Calculated properties

formula, symmetry, case, method, remark, result, lab value
PdGe2, Pnnm, -, r2SCAN+rVV10, -, atomic volume 17.4 A^3/atom, -
Mg2ZnP2, P3m1, -, r2SCAN, -, crystallographic density Dx 3.19 g/cm³; energy relative to competing phases 15 meV per atom; cohesive energy per atom 2.97 eV per atom, -
Al2CS, P-3m1, carriers: holes, a thermal average over PBEsol's bands (fitted to HSE06's), -, conductivity effective mass of holes from the HSE06 band structure 2.247 m0, -
CaNb2O4, Pbcm, -, HSE06, -, "theoretical smallest direct band-gap energy Eg,dir 2.38 eV; theoretical Eg (with SOC) 2.07 eV; crystallographic density Dx 5.53 g/cm³; energy relative to competing phases -95 meV per atom", -
MgHgSeS, P3m1, "temperature: 300, mass of: Hg, mass: 112.4", "Boltzmann equation in r2SCAN+rVV10, with Hg's mass set to 112.4", -, average phonon linewidth-to-frequency ratio at 300 K from the r2SCAN Boltzmann transport equation with the mass of one element modified 8.15 %, -
AgCuAl2Te4, I-4, (101) surface, r2SCAN+rVV10, -, surface energy per unit area 0.49 J/m2, -
NaCa3IrO6, R-3c, -, r2SCAN, -, atomic volume 12.4 A^3/atom, -
Bi4Te5S, R-3m, temperature: 300, r2SCAN+rVV10, -, "isotope-pure κph at T = 300 K, averaged over directions (BTE, r2SCAN) 1.55 W/(m·K); Γ_4ph/Γ_total of heat-carrying phonons at 300 K (r2SCAN, BTE) 9.0 %; phonon mean free path at which the normalized cumulative κL reaches 0.5 (BTE with r2SCAN, T = 300 K) 24.8 nm", -
Al2Se5, C2/m, -, rev-vdW-DF2, -, formation energy per atom -0.60 eV per atom, -
Hf7Rh3, P63mc, -, r2SCAN, -, crystallographic density Dx 12.83 g/cm³; energy relative to competing phases 51 meV per atom; cohesive energy per atom 6.66 eV per atom; DOS at EF 0.94 per eV per atom, -
Li2CN2, I4/mmm, "temperature: 300, grain: 20", Boltzmann equation in PBEsol, -, "average lattice thermal conductivity at 300 K from the Boltzmann transport equation (PBEsol) 13.94 W/(m·K); lattice thermal conductivity along the least conductive direction at 300 K (BTE, PBEsol) 13.01 W/(m·K); κL,max/κL,min at 300 K from the PBEsol phonon BTE 1.11; mean frequency-normalised phonon broadening at 300 K from Boltzmann transport with the PBEsol functional 1.86 %; relative contribution of phonon coherences to the lattice thermal conductivity at 300 K (BTE, PBEsol) 1.82 %; mean phonon thermal conductivity κph at 300 K and 20 nm grain size from the Boltzmann transport equation with PBEsol force constants 6.54 W/(m·K)", -
Lu2WO6, P2/c, (013) face, r2SCAN, may be polar, surface energy per unit area 1.25 J/m2, -
BaCd(CO3)2, R-3, -, "r2SCANh, of the electrons alone, at long wavelengths", -, refractive index anisotropy (Δn) 0.171; real part of the refractive index 1.657, -
GaTiO3, P-3, -, r2SCAN, -, "lattice thermal conductivity along the most conductive direction at 300 K (BTE, r2SCAN) 15.09 W/(m·K)", -
Li10BaMg2, Fmmm, -, r2SCAN, -, net magnetization 0.00 μB/atom, -
Bi2Sn2Te5, P-3m1, -, Boltzmann equation in r2SCAN+rVV10, -, "Wigner coherence term as a fraction of the total lattice thermal conductivity at 300 K (r2SCAN, Boltzmann transport) 19.53 %; average phonon broadening relative to mode frequency at 300 K from the BTE with the r2SCAN functional 3.23 %", -
CaRu2IrB2, Cmmm, -, r2SCAN, -, net magnetization 0.00 μB/atom, -
In5SnSb3Te, P1, -, HSE06, without spin-orbit coupling, theoretical Eg 0.21 eV, -
zinc-blende germanium carbide, F-43m, -, r2SCAN, -, modulus of rigidity (G) 162 GPa; Young's modulus 378 GPa, -
CdZn2Te3, Cc, -, r2SCAN+rVV10, -, crystallographic density Dx 5.74 g/cm³; energy relative to competing phases 5 meV per atom; cohesive energy per atom 2.54 eV per atom, -
Ga2GeSe, I-42d, -, r2SCAN+rVV10, -, electron effective mass in the lightest direction 0.06 m0; heaviest principal electron mass 0.07 m0; energy separation to the next conduction band at the CBM 0.86 eV; closest approach in energy of the next band to the lowest conduction band in the vicinity of the CBM 0.77 eV; energy separation between the CBM and the opposite-spin conduction band edge 0.00 eV; smallest principal effective mass of holes 0.47 m0, -
Ruddlesden-Popper strontium orthotitanate, -, -, evGW0, -, theoretical Eg 4.48 eV, "optical gap 3.46 eV (from a Tauc plot for an indirect gap, at an unstated temperature, by diffuse reflectance, on a powder)"
CuGa3As2Se2, P-4m2, -, r2SCAN+rVV10, -, atomic volume 22.1 A^3/atom, -
PrLuO3 perovskite, -, -, r2SCANh, 4f levels left out, theoretical Eg 6.00 eV, -